Calculated properties

| crystal | space group | system | functional | remark | result | experimental value |
|---|---|---|---|---|---|---|
| MnLa2C2 | I4/mmm | - | DFT (PBEsol) | - | spectral reflectance at 589 nm 42.18 %; refractive index at 589 nm 3.046; k at 589 nm 2.168; refractive index at 193 nm 1.850; k at 193 nm 1.544 | - |
| CdS | P6_3mc | - | MACE-MPA-0 (machine-learned potential) | - | V/N 26.3 Å³ per atom | CdS (F-43m): volume = 24.81 Å³/atom (diffraction) |
| LaGdNi4Ga2 | P-6m2 | P = 12 GPa | PET-OMat-S (machine-learned potential) | - | V/N 15.7 Å³ per atom | - |
| GaAl6BN8 | P3m1 | using the InAl6BN8 cell parameters | HSE06 hybrid DFT | - | electron effective mass 0.31 m₀ | - |
| SrTiV2O8 | P-3 | using the SrGeV2O8 cell parameters | r2SCAN meta-GGA | - | electron effective mass 1.50 m₀ | - |
| Mn2GeIn | P4/mmm | - | HSE06 hybrid DFT | - | magnetization M 1.60 μB per atom | - |
| AlGa | R-3m | (0001) in-plane biaxial strain of -0.5% | DFT-LDA | doubtful: the k-mesh, or the interpolation on it, may be too coarse | V/N 16.3 Å³ per atom | - |
| Ni3Sn-type Ni3In | - | - | AM05 | - | magnetization M 0.13 μB per atom | - |
| ZrCo2Sb | P6_3/mmc | - | AM05 | - | near-Fermi-level density of states (DOS, window half-width ≈ 0.2 eV) 0.891 states/eV per atom | - |
| ZrSn3Te8 | Cm | - | DFT-LDA | doubtful: it includes the strain energy of another functional's geometry | formation energy from the elements -0.26 eV/atom | - |
| Sr2PtNiO6 | R-3 | - | SevenNet-l3i5 (machine-learned potential) | - | compression modulus 132 GPa | - |
| m-ZrO2 | - | - | r2SCAN meta-GGA | - | volumetric mass density 5.770 g/cm^3; mean distance to the closest neighbouring atom 2.089 Å; unit-cell parameter a 5.156 Å; b-axis lattice constant 5.229 Å; c-axis lattice parameter 5.333 Å; β (conventional cell) 99.39 ° | density = 5.68 g/cm³ (α), a = 5.151, b = 5.212, c = 5.317 Å (high-resolution neutron powder diffraction, on the paper's own axes) |
| BaSr2CaSn2Ti2O12 | R3m | - | DFT (PBEsol) | - | V/N 12.7 Å³ per atom | - |
| alpha-PbO2-type SnO2 | Pbcn | ε_[001] = +2.4%, uniaxial | LAK | - | strong-absorption onset (α = 10 μm⁻¹) 4.419 eV; spectral reflectance at 589 nm 10.98 %; refractive index at 589 nm 1.991; k at 589 nm 0.000; refractive index at 193 nm 2.169; k at 193 nm 0.461 | unstrained SnO2 (rutile, P42/mnm): refractive index = 2.006 |
| Ca4RhGa3 | Pmm2 | - | DFT (PBEsol) | - | formation energy from the elements -0.47 eV/atom | - |
| Mg4LaIn3 | P4/mmm | - | vdW-DF-C09 | - | formation energy from the elements -0.21 eV/atom | - |
| ZrTiFe2Ir2Al2 | P-4m2 | - | RPA@r2SCAN | - | formation energy from the elements -0.74 eV/atom | - |
| Rh8Ge | I4/mmm | (110) in-plane biaxial strain of +1.5% | r2SCAN meta-GGA | - | near-Fermi-level density of states (DOS, window half-width ≈ 0.2 eV) 1.405 states/eV per atom; half-trace of the in-plane stress tensor (compression negative) 3.207 GPa | - |
| In2Al2NAs3 | Pmm2 | ε_[001] = +2%, uniaxial | mBEEF | - | near-Fermi-level density of states (DOS, window half-width ≈ 0.2 eV) 0.022 states/eV per atom | - |
| NaSbS2 | C2/m | +3% biaxial strain in the (001) plane, other dimensions held | DFT (PBEsol) | - | half-trace of the in-plane stress tensor (compression negative) 2.802 GPa | - |
| ScCr4C4 | I4/m | ε_[110] = +0.5%, uniaxial | PET-OMat-S (machine-learned potential) | - | V/N 10.3 Å³ per atom | - |
| Pt3Ni | P4/mmm | ε_[001] = +0.8%, uniaxial | PBEsol+SOC | - | magnetization M 0.30 μB per atom | - |
| MnCoF6 | R-3 | - | r2SCAN meta-GGA | not the ground state; without LO-TO splitting | ω_max(Γ) 580 cm-1 | - |
| TlHF2 | P6_3/mmc | - | Hartree-Fock | - | arithmetic mean of the Voigt and Reuss shear moduli 3.41 GPa; Young's modulus E in the Hill approximation 9.52 GPa; single-crystal elastic constant C11 20.78 GPa; single-crystal elastic constant C12 11.71 GPa; single-crystal elastic constant C13 11.56 GPa | - |
| C18H10Cl2O2Se2 | P2_1/c | - | r2SCAN+D3(BJ) | - | formation energy from the elements -0.13 eV/atom | - |
| Ga2Al5Sb7 | R3m | - | SevenNet-l3i5 (machine-learned potential) | - | lowest Γ-point phonon frequency excluding acoustic modes (imaginary reported as negative) 22.39 cm-1 | - |
| Sr3Hf2Se7 | I4/mmm | - | HSE06 hybrid DFT | - | computed bandgap energy 0.75 eV | - |
| Sn4SO7 | R3 | - | HSE06 hybrid DFT | - | computed direct gap Eg,dir 1.705 eV | - |
| Sb2Ga2SSe5 | P-3m1 | ε_[11-20] = +1%, uniaxial | rev-vdW-DF2 | - | near-Fermi-level density of states (DOS, window half-width ≈ 0.2 eV) 0.182 states/eV per atom; strain energy Es 0.522 meV atom⁻¹; uniaxial normal stress (compression negative) 0.709 GPa | - |
| AlGaTeSSe | Pc | +3.38% shear strain between [100] and [010] | PET-OMat-S+D3(BJ) (machine-learned potential) | - | strain energy Es 2.350 meV atom⁻¹; tangential stress 0.804 GPa | - |
| C56H62Ge2 | P-1 | - | rVV10 | - | V/N 9.1 Å³ per atom | - |
| WPdTe3Se | P3m1 | - | HSE12s | - | computed bandgap energy 0.00 eV | - |